Calculated properties

WSSe [R3m], sheet, 3 layers
functional: r2SCAN
theoretical minimum direct energy gap: 0.482 eV
expt.: WSSe (alloy, P63/mmc): optical gap = 1.77 eV (1 layer, micro-photoluminescence peak)

Li2TaNbO6 [R3, No. 146]
functional: r2SCAN
G_Hill: 79.39 GPa
aggregate Young's modulus Y (VRH): 196.5 GPa
single-crystal elastic constant C11: 222.6 GPa
single-crystal elastic constant C12: 58.90 GPa
single-crystal elastic constant C13: 76.38 GPa
single-crystal elastic constant C33: 262.3 GPa

B2 NiAl, (1 1 0)-oriented surface, 8.0 Å thick film
functional: LDA
work function: 4.94 eV
expt.: work function = 4.81 eV (CsCl structure (B2), (110) face, photoemission low-energy cutoff)

Nb2Br3Cl5 [P1, No. 1]
functional: PBE+D3(BJ)
ρ: 3.812 g/cm3
avg. NN distance rNN: 2.439 angstrom
lattice parameter along the a axis: 6.876 angstrom
unit cell dimension b: 6.879 angstrom
c lattice constant: 7.223 angstrom
nearest-neighbor distance averaged over Cl atoms: 2.450 angstrom

RhCo [P63/mmc], (10-10) surface, 9.2 Å film
functional: PBE
work function: 4.79 eV

HfMo [Cmmm, No. 65], (0 1 0)-oriented surface, 7.4 Å thick film
functional: optB86b-vdW
theoretical electronic band gap: 0.00 eV

Sn2SeS [P4/mmm, No. 123]
functional: PET-OMat-S (machine-learned potential)
remark: doubtful: the cell and its end members may not have kept one structure
mixing energy relative to SnSe and SnS in the Fm-3m structure: 14.27 meV per atom

HfZrSe3Te [P3m1, No. 156], neutral vacancy on the Hf sublattice, 24-atom cell, chemical potentials of the pure elements
functional: r2SCAN+D3(BJ)
defect formation energy: 5.21 eV

rutile HfO2, (0 0 1)-oriented surface, 8.0 Å thick film
functional: TPSS
remark: doubtful: it includes the strain energy of another functional's geometry
surface energy per unit area: 2.10 J m⁻²

CoSn2, (101)-oriented film, with a thickness of about 8 Å
functional: r2SCAN
N(E) within ~0.2 eV of EF: 0.628 states/eV per atom

HCdOCl [P63mc, No. 186], (11-20)-oriented surface, 3.7 Å thick film
functional: r2SCAN
theoretical electronic band gap: 4.03 eV

HInO2 [Pmn21], (110) surface, 13.6 Å film
functional: revPBE+D3(BJ)
theoretical minimum direct energy gap: 1.413 eV
expt.: HInO2 (Pmn21): optical gap = 3.7 eV (at an unstated temperature, by diffuse reflectance, on a powder)

fluorite-type CoSi2, Ni substitutional on Co, substituted fraction x = 1/8
functional: LDA
N(E) within ~0.4 eV of EF: 0.309 states/eV per atom

2H-SiC [P63mc, No. 186], (10-10)-oriented surface, slab thickness 10.7 Å, H-passivated
functional: PBEsol
theoretical electronic band gap: 2.58 eV
expt.: bulk SiC (2H, P63mc): band gap = 3.3 eV (298 K, indirect, approximate)

In5GaPAs5 [P3m1], neutral As-on-In antisite (site 5 of 5), 36-atom cell, from the pure elements
functional: PET-OMat-S (machine-learned potential)
defect formation energy: 1.42 eV

ScInN2 [R-3m, No. 166], neutral vacancy on the Sc sublattice, -2% equibiaxial strain in (0001) ∥ cubic {111}, supercell size: 28 atoms, pure elemental reservoirs
functional: PBEsol
defect formation energy: 8.91 eV